Simulation summary

Task: estimate the DFT (r2SCAN) result for HfNbLiCuSn4 (Pmm2).
Answer: density of states within about 0.2 eV of the Fermi level 0.228 states/eV per atom

Q: What does DFT (r2SCAN) give for Pd6NiSn (P4/mmm)?
A: The density of states within about 0.2 eV of the Fermi level is 1.260 states/eV per atom.

Q: What does DFT (PBEsol) give for the tantalum boride Ta2B (I4/mcm, No. 140) (under biaxial strain of +3% in the (001) plane)?
A: The density of states within about 0.2 eV of the Fermi level is 0.499 states/eV per atom, the energy relative to the unstrained cell is 35.30 meV/atom and the mean in-plane stress, positive in tension is 13.99 GPa.

Q: What does r2SCAN-L give for TaVSi2As2 (P4mm) (+2.4% biaxial strain in the (110) plane)?
A: The density of states within about 0.2 eV of the Fermi level is 0.270 states/eV per atom.

Q: What does DFT (r2SCAN) give for the thallium platinum bismuth oxide TlPtBiO6 (P312, No. 149) (under biaxial strain of +0.8% in the (10-10) plane)?
A: The density of states within about 0.2 eV of the Fermi level is 0.157 states/eV per atom, the energy relative to the unstrained cell is 0.877 meV/atom and the mean in-plane stress, positive in tension is 1.513 GPa.

Q: What does DFT (PBEsol) give for the thallium mercury bromide TlHgBr3 (Pm-3m, No. 221)?
A: The density of states within about 0.2 eV of the Fermi level is 0.161 states/eV per atom.

Q: What does SCAN+rVV10 give for the Hf-Ti-Al compound Hf2Ti2Al3 (P6/mmm, No. 191)?
A: The density of states within about 0.2 eV of the Fermi level is 0.472 states/eV per atom.

Task: estimate the SOGGA result for Ti3NbC2N2 (R-3m, No. 166).
Answer: density of states within about 0.2 eV of the Fermi level 0.357 states/eV per atom

Q: What does hybrid DFT (HSE06) give for the calcium iridium oxide CaIrO3 (P6322, No. 182) (under an applied pressure of 6 GPa)?
A: The density of states within about 0.2 eV of the Fermi level is 0.364 states/eV per atom.

Task: estimate the DFT (r2SCAN) result for Hf3NbC2N2 (R3m, No. 160).
Answer: density of states within about 0.2 eV of the Fermi level 0.271 states/eV per atom

Q: What does DFT (PBEsol) give for Gd2Fe2O3Se2 (I4/mmm, No. 139) (remark: doubtful)?
A: The density of states within about 0.2 eV of the Fermi level is 0.558 states/eV per atom.

Task: estimate the DFT (LDA) result for the V-Pd-Au compound VPd2Au (P4/mmm, No. 123).
Answer: density of states within about 0.2 eV of the Fermi level 0.872 states/eV per atom and mean Fermi velocity 4.175 10⁵ m/s

Task: estimate the DFT (PBEsol) result for LuMoFe (Imma).
Answer: density of states within about 0.2 eV of the Fermi level 0.833 states/eV per atom, spin polarisation near the Fermi level -15.06 % and largest spin moment on one atom 1.117 μB

Task: estimate the DFT (r2SCAN) result for Ru4Rh3Co (Pm) (-0.8% biaxial strain in the (001) plane).
Answer: density of states within about 0.2 eV of the Fermi level 0.954 states/eV per atom, spin polarisation near the Fermi level 6.11 % and largest spin moment on one atom 1.973 μB

Task: estimate the optB88-vdW result for epsilon1-Cu3Ge (+1% uniaxial deformation along [100]).
Answer: density of states within about 0.2 eV of the Fermi level 0.264 states/eV per atom

Q: What does DFT (r2SCAN) give for the yttrium nitride Y4N3 (R-3m, No. 166) (under an applied pressure of 4 GPa)?
A: The density of states within about 0.2 eV of the Fermi level is 0.238 states/eV per atom.

Task: estimate the TM result for TiCoGe (P-62m) (+0.8% uniaxial strain along [0001]).
Answer: density of states within about 0.2 eV of the Fermi level 0.696 states/eV per atom, spin polarisation near the Fermi level 14.36 % and largest spin moment on one atom 0.249 μB

Q: What does DFT (PBEsol) give for the yttrium germanide YGe2 (I41/amd, No. 141) (under biaxial strain of -1% in the (001) plane)?
A: The density of states within about 0.2 eV of the Fermi level is 0.345 states/eV per atom, the energy relative to the unstrained cell is 2.165 meV/atom and the mean in-plane stress, positive in tension is -1.660 GPa.

Q: What does DFT (PBEsol) give for the Au-In-Sn compound Au2InSn (Pmmn, No. 59) (starting from the P21/m structure)?
A: The density of states within about 0.2 eV of the Fermi level is 0.324 states/eV per atom and the energy relative to the Pmmn structure is 0.00 meV/atom.

Q: What does DFT (r2SCAN) give for the Hf-Ti-W compound HfTi4W5 (P4/mmm, No. 123)?
A: The density of states within about 0.2 eV of the Fermi level is 1.506 states/eV per atom, the shear modulus (Hill average) is 38.40 GPa, the Young's modulus (Hill average) is 108.0 GPa, the elastic constant C11 is 228.7 GPa, the elastic constant C12 is 157.2 GPa and the elastic constant C13 is 182.3 GPa.

Q: What does DFT (r2SCAN) give for the zirconium gallium silicide Zr4GaSi (I422, No. 97) (under an applied pressure of 1.5 GPa)?
A: The density of states within about 0.2 eV of the Fermi level is 0.693 states/eV per atom.

Q: What does DFT (LDA) give for the Y-Zr-Ir compound Y2ZrIr3 (P4/mmm, No. 123) ((001)-plane biaxial strain: +2%, cell clamped out of plane) (remark: doubtful)?
A: The density of states within about 0.2 eV of the Fermi level is 0.607 states/eV per atom.

Task: estimate the DFT (r2SCAN) result for the Nb-V-Co-Cu compound Nb5VCoCu (Pmm2, No. 25).
Answer: density of states within about 0.2 eV of the Fermi level 0.938 states/eV per atom

Q: What does LDA (VWN) give for the lead iron tantalum oxide Pb2FeTaO6 (P4/mmm, No. 123) (remark: not the ground state)?
A: The density of states within about 0.2 eV of the Fermi level is 0.323 states/eV per atom, the spin polarisation near the Fermi level is -47.45 % and the largest spin moment on one atom is 3.163 μB.
In the lab, Pb2FeTaO6 (alloy, R3m) shows an ordered moment of 3.08 μB (for Fe, 10 K, neutron powder diffraction).

Q: What does SCAN+rVV10 give for the Ta-Ti-Ru compound Ta6TiRu (I4/mmm, No. 139)?
A: The density of states within about 0.2 eV of the Fermi level is 1.002 states/eV per atom.

Task: estimate the SCAN+rVV10 result for the Zr-Ru-Fe compound Zr3Ru2Fe (P4/mmm, No. 123) (under an applied pressure of 12 GPa).
Answer: density of states within about 0.2 eV of the Fermi level 0.338 states/eV per atom, spin polarisation near the Fermi level 23.28 % and largest spin moment on one atom 1.061 μB

Task: estimate the WC result for Np (P4/nmm, No. 129) (under biaxial strain of +3.6% in the (001) plane).
Answer: density of states within about 0.2 eV of the Fermi level 2.822 states/eV per atom and mean Fermi velocity 1.692 10⁵ m/s

Q: What does MS-PBEl give for ZrRh8 (I4/mmm)?
A: The density of states within about 0.2 eV of the Fermi level is 1.278 states/eV per atom.

Q: What does BEEF-vdW give for the La-Zr-Ir compound LaZr2Ir2 (I4/mmm, No. 139)?
A: The density of states within about 0.2 eV of the Fermi level is 0.804 states/eV per atom.

Task: estimate the OFR2 result for the calcium bismuth oxide Ca3BiO6 (R-3, No. 148) (with the lattice vectors of Sr3BiO6).
Answer: density of states within about 0.2 eV of the Fermi level 1.489 states/eV per atom

Q: What does DFT (PBEsol) give for the Pd-Sn compound Pd2Sn3 (P63/mmc, No. 194)?
A: The density of states within about 0.2 eV of the Fermi level is 0.331 states/eV per atom.

Task: estimate the hybrid DFT (HSE06) result for NbMoCN (P3m1, No. 156).
Answer: density of states within about 0.2 eV of the Fermi level 0.229 states/eV per atom